First-principles data

PW91 gives TaNbAl6 in C2/m (at 8 GPa) a density of states N(E) averaged over approximately E_F ± 0.2 eV of 0.124 states/eV per atom. SevenNet-l3i5 (machine-learned potential) gives the niobium oxide Nb₂O₅ in Pmmn, #59 (under biaxial strain of -1.2% in the (001) plane) a strain energy of 4.907 meV per atom and a mean biaxial stress (tension positive) of -4.453 GPa. r²SCAN predicts that HfSn3S8 in I-42m has a formation enthalpy of -0.61 eV per atom. PBE predicts that the barium titanium tin oxide Ba₂TiSnO₆ in P4/mmm, #123 (under biaxial strain of +4.5% in the (001) plane) has a mean biaxial stress (tension positive) of 10.31 GPa. PBE gives InAlP2 in F-43m a calculated E_g of 1.29 eV. Experiment gives Al0.5In0.5P (alloy, F-43m) a smallest direct gap of 2.69 eV (film, 5 K). GFN1-xTB (tight binding) predicts that GeSi₃C₃Sn in P3m1, #156 (-1.6% [112̄0] uniaxial strain) has a calculated E_g of 0.00 eV. PBEsol gives the yttrium rhenium boride Y₃ReB₇ in Cmcm, #63 ((001) biaxial strain, ε_∥ = -2.4%, ε_⊥ = 0) (remark: doubtful) a density of states N(E) averaged over approximately E_F ± 0.4 eV of 0.285 states/eV per atom. CHGNet 0.3.0 (machine-learned potential) gives IrCoAl₂ intermetallic in P4/mmm, #123 a mean atomic volume of 12.7 Å³/atom. PBEsol predicts that B11 ZrAg in P4/nmm, #129 has a density of states N(E) averaged over approximately E_F ± 0.2 eV of 0.559 states/eV per atom and a mean Fermi speed of 4.956 10⁵ m/s. GW (G0W0 from PBE) gives TiSiC₂ in P3m1, #156 a calculated E_g of 1.28 eV. r²SCAN predicts that ordered In₀.₅Al₁.₅O₃ in R3, #146 has a formation enthalpy of -2.88 eV per atom. PBEsol+U predicts that Cd₂VAsO₇ in C2/m, #12 (C2/m ordered phase, 0% dissimilar pairs) (remark: doubtful: it includes the strain energy of another functional's geometry) has an energy relative to the Cm ordering of 11.11 meV per atom. HSE06 predicts that SiGe9 in R3m (remark: doubtful: the step to a band edge, which was taken from another method's bands, may not hold here) has a calculated E_g of 0.89 eV. r2SCAN+D3(BJ) gives Au in Fm-3m a density of states N(E) averaged over approximately E_F ± 0.2 eV of 0.268 states/eV per atom, a mean Fermi speed of 14.30 10⁵ m/s, an arithmetic mean of the Voigt and Reuss shear moduli of 21.92 GPa, a VRH Young's modulus of 63.01 GPa, an elastic stiffness constant C11 of 184.0 GPa and an elastic stiffness constant C12 of 159.1 GPa. Experimentally, it has a shear modulus of 28 GPa (fcc, 293 K), a Young's modulus of 78 GPa (fcc), a C11 of 192.9 GPa (fcc, single crystal, 298 K, adiabatic) and a C12 of 157 GPa (single crystal, 298 K, adiabatic). PBE+D3(BJ) gives beta-PbO (+6.75% shear deformation between [001] and [100]) a calculated lowest direct bandgap of 2.074 eV. In the lab, unstrained PbO (P4/nmm) shows a smallest direct gap of 2.84 eV (300 K, optical absorption). HSE06 predicts that Ge2ZrTiO6 in Pmm2 has a calculated lowest direct bandgap of 3.201 eV.